DFT results

HSE06 predicts that CdO (R3m) has a calculated band gap of 1.07 eV. Experimentally, CdO (Fm-3m) has an optical gap of 2.2 eV.
MN12-SX predicts that Be2Zn4S2TeSe3 (C2) has a calculated band gap of 2.73 eV.
HISS gives In3GaP4 (P-4m2) a calculated band gap of 1.92 eV. As measured, In0.75Ga0.25P (P63mc) has a band gap of 1.6 eV (nanostructure, 10 K, photoluminescence assigned to band-to-band emission).
HSE06 predicts that TaWSi2 (Amm2) has a calculated band gap of 0.00 eV.
r2SCAN+D3(BJ)-ATM gives alpha-CO (P213) (at 1.5 GPa) a calculated band gap of 6.12 eV.
HISS+SOC predicts that ZnSiPSb (Cc) (-0.75% equibiaxial strain in (001)) has a calculated band gap of 1.69 eV.
HSE06 predicts that YMnIr2Al (I-4m2) (remark: not the ground state) has a calculated band gap of 0.00 eV.
HSE03 gives MnNi4Ga3 (R-3m) a calculated band gap of 0.00 eV.
HSEsol gives WVTe4 (R3m) (cell parameters taken from WMoTe4) a calculated band gap of 0.53 eV.
GW (G0W0@r2SCAN) gives La2Se3 (R-3c) a calculated band gap of 3.66 eV. Measurements on La2Se3 (I-43d) find a band gap of 2.3 eV.
HISS gives LaRh2Zn3 (P6/mmm) a calculated band gap of 0.00 eV.
HSE06 predicts that Pd3PtAl8 (Pm-3m) has a calculated band gap of 0.00 eV.
r2SCAN+rVV10 predicts that ScPt2Pb (Fm-3m) (cell parameters taken from ScCo2Pb) has a calculated band gap of 0.00 eV.
DD-RSH-CAM predicts that La2O2Te (I4/mmm) (+1.5% axial strain in the [110] direction) has a calculated band gap of 2.88 eV.
r2SCAN gives Mg2IrCuN2 (Pmmm) a calculated band gap of 0.00 eV.
MVS gives Pd2Si3 (P63/mmc) (-1.2% uniaxial strain along [0001]) a calculated band gap of 0.00 eV.
HSEsol predicts that Zr2RuGe (P2_1/m) has a calculated band gap of 0.00 eV.
HSE06 gives GdTeSe2O (P4/nmm) (shear strain of +2.4% between the [100] and [001] directions) a calculated band gap of 0.00 eV.
HSE06 predicts that Y2ScAg (P4mm) (cell parameters taken from Y2ScZn) has a calculated band gap of 0.00 eV.
HSE06 gives TaN (I4_1md) (+0.8% equibiaxial strain in (001)) a calculated band gap of 1.05 eV. Experimentally, unstrained TaN (ε, hexagonal, P-62m) has a band gap of 0 eV (a metal, no gap).
HSEsol predicts that ZnS (P3m1) has a calculated band gap of 3.25 eV. In the lab, ZnS (phase not stated) shows a band gap of 3.7 eV (0 K).
PBEsol predicts that In2AlGaS4 (Cm) (+1% equibiaxial strain in (010)) has a calculated band gap of 0.92 eV.
HSE06 predicts that K2AcSbSe4 (P2/m) (cell parameters taken from K2AcSbTe4) has a calculated band gap of 1.51 eV.
HSE06 predicts that W2SeS2Te (Cm) (-1% axial strain in the [001] direction) has a calculated band gap of 0.99 eV.
GFN1-xTB (tight binding) gives hexagonal-diamond Ge (P6_3/mmc) (+1% axial strain in the [1-100] direction) a calculated band gap of 0.00 eV.
HSE06 gives Ra2YMoO6 (Fm-3m) a calculated band gap of 0.00 eV.
PBEsol predicts that MgPtIn (F-43m) has a calculated band gap of 0.00 eV.
mBJ gives LiAlI4 (I-4) a calculated band gap of 4.38 eV.
MGGAC gives MgSc2HfO6 (R3) a calculated band gap of 5.43 eV.
PBEsol predicts that SnPbAuI7 (P1) has a calculated band gap of 0.74 eV.
OFR2 gives ScNb5 (Cmmm) a calculated band gap of 0.00 eV.
HSE06 predicts that RbYIn2Cl6 (R3) has a calculated band gap of 4.33 eV.